Simulation summary

PBE run on anatase TiO2, under biaxial strain of +3% in the (001) plane, other dimensions fixed finished: calculated electronic band gap = 1.98 eV [lab value: unstrained TiO2 (anatase, I41/amd): band gap 3.2 eV (bulk)]
SevenNet-0 (machine-learned potential) run on magnesium cadmium zinc oxide Mg2Cd3Zn3O8 in P3m1, no. 156, under biaxial strain of +1.2% in the (11-20) plane finished: cell volume per atom = 14.2 A^3/atom
rev-vdW-DF2 run on PtSnTa2Se8 in P3m1 finished: near-Fermi-level density of states (DOS, window half-width ≈ 0.4 eV) = 0.342 states/eV per atom
r2SCAN run on C15 Pt2Ca in Fd-3m, no. 227, at a pressure of 1.5 GPa finished: near-Fermi-level density of states (DOS, window half-width ≈ 0.2 eV) = 0.656 states/eV per atom
LDA run on Fe-Pt-Mn compound Fe2PtMn9 in P4/mmm, no. 123, -1.5% strain applied along the [100] axis finished: c = 10.38 angstrom, theoretical density = 10.70 g cm⁻³, mean nearest-neighbour distance = 2.396 angstrom, minimum first-shell coordination distance d_min of Fe = 2.372 angstrom, maximum first-shell bond length around iron = 2.448 angstrom, average Poisson strain = 0.529 %
PBEsol run on palladium oxide PdO2 in P4_2/mnm, no. 136, at a pressure of 4 GPa finished: near-Fermi-level density of states (DOS, window half-width ≈ 0.2 eV) = 0.834 states/eV per atom
SCAN run on indium gallium nitride In3GaN4 in Cm, no. 8, Cm chemical order, 46% hetero-pairs finished: calculated electronic band gap = 0.33 eV
HSE06@PBE run on Ca4PBiO in I4mm, no. 107 finished: calculated smallest direct gap = 2.082 eV
PBE run on Co3Sn2S2 in R-3m, -0.5% biaxial strain in the (0001) plane finished: magnetization M = 0.14 μ_B/atom [lab value: unstrained Co3Sn2S2 (R-3m): saturation moment per atom 0.1243 μB (powder, magnetisation)]
PBE0 run on magnesium cadmium zinc sulfide MgCdZn2S4 in Pm, no. 6, using the MgCdZn2Se4 cell parameters finished: calculated smallest direct gap = 3.142 eV
PBEsol run on lead zirconium titanium oxide Pb2ZrTiO6 in I4/m, no. 87 finished: formation energy = -2.48 eV/atom
r2SCAN run on Pb-In compound PbIn in R-3m, no. 166 finished: near-Fermi-level density of states (DOS, window half-width ≈ 0.2 eV) = 0.430 states/eV per atom, ⟨v_F⟩ = 12.67 10⁵ m/s